Computed values

HfSSe (P2/m), -3% biaxial strain in the (100) plane | PBE+D3(BJ) (remark: doubtful) | energy relative to the unstrained cell: 21.66 meV/atom
Sc2InHf2N5 (R-3m), at 12 GPa | PBE | density of states within about 0.2 eV of the Fermi level: 0.048 states/eV per atom
Fe2Co2MnNi (#123) | AM05 | net magnetic moment: 2.16 μB per atom
La2FeAlO6 (#148), +1.6% biaxial strain parallel to (0001) | rSCAN (remark: doubtful: the cells may be in different spin or electronic states, so their differences needn't come from the stated change) | net magnetic moment: 0.50 μB per atom
Ti2ZrSnO8 (#82), +1.2% strain applied along the [001] axis | PBEsol | lattice constant a: 4.919 Å | lattice constant c: 10.64 Å | density: 5.594 g/cm³ | mean distance to the nearest neighbour: 1.893 Å | shortest distance from Ti to its first shell of neighbours: 1.843 Å | longest distance from Ti to its first shell of neighbours: 1.861 Å
CaSi2 (#164), using the BaSi2 cell parameters | r2SCAN (remark: doubtful: differences from other cells or methods may come from unequal k-meshes, smearings or other settings; without LO-TO splitting) | highest zone-center phonon frequency: 359 cm⁻¹ [measured: unstrained CaSi2 (layered Zintl phase, R-3m): highest zone-centre phonon = 415 cm⁻¹ (powder, Raman spectroscopy)]
Na4Hg2SbAs (Amm2) | PBE | density of states within about 0.2 eV of the Fermi level: 0.330 states/eV per atom
ordered Cd0.5Zn0.5O (#166) | AM05 | energy relative to the P4/mmm structure: -73.36 meV/atom
RuCu4 (#166) | LDA | density of states within about 0.2 eV of the Fermi level: 0.674 states/eV per atom
rutile SnO2 | GW (G0W0 from PBE) | calculated band gap: 2.73 eV [measured: band gap = 3.6 eV (300 K, optical)]
MgBeO2 (#156) | LDA | calculated band gap: 4.74 eV
Cd3B2Si3C2 (#187) | PBE | volume: 14.7 Å³ per atom
ordered Si2.5Ge0.5C2 (#160), external pressure of 7.5 GPa | GFN1-xTB (tight binding) | volume: 12.8 Å³ per atom
Ta2Nb3TiC6 (Pm) | PBEsol | volume: 10.8 Å³ per atom
WHfTe4, two-dimensional (2D) nanosheet, using the WMoTe4 cell parameters | HSE06 | calculated band gap: 0.00 eV
HfZrSn2Se8, two-dimensional (2D) nanosheet | HSE06 | ionization potential: 6.40 eV
Rb3TiF7 (#127), -0.5% strain applied along the [100] axis | PBE | energy relative to the unstrained cell: 0.063 meV/atom | uniaxial stress, positive in tension: -0.088 GPa
VN (P-6m2), on the lattice of TaN | PBEsol | density of states at the Fermi level: 0.141 states/eV per atom
trigonal Se (P3121) | r2SCAN (remark: without LO-TO splitting) | highest zone-center phonon frequency: 243 cm⁻¹ [measured: highest zone-centre phonon = 237 cm⁻¹ (trigonal, A1 Raman)]
ordered Sb2Se1.5Te1.5, two-dimensional (2D) nanosheet, isotropic in-plane strain of +4.5% | PBEsol (remark: doubtful) | electron affinity: 4.92 eV
AlB2N3 (#8), external pressure of 6 GPa | HSE06@PBE | calculated smallest direct gap: 4.740 eV
YScInN3 (#107) | LDA | calculated smallest direct gap: 0.604 eV
cubic perovskite LiBaH3 | PBEsol | shear modulus (Hill average): 43.22 GPa | Young's modulus (Hill average): 96.36 GPa | elastic constant C11: 95.40 GPa | elastic constant C12: 14.85 GPa | elastic constant C44: 45.29 GPa
Ge3N4 (P31c), -2% biaxial strain in the (10-10) plane | r2SCAN | calculated smallest direct gap: 2.860 eV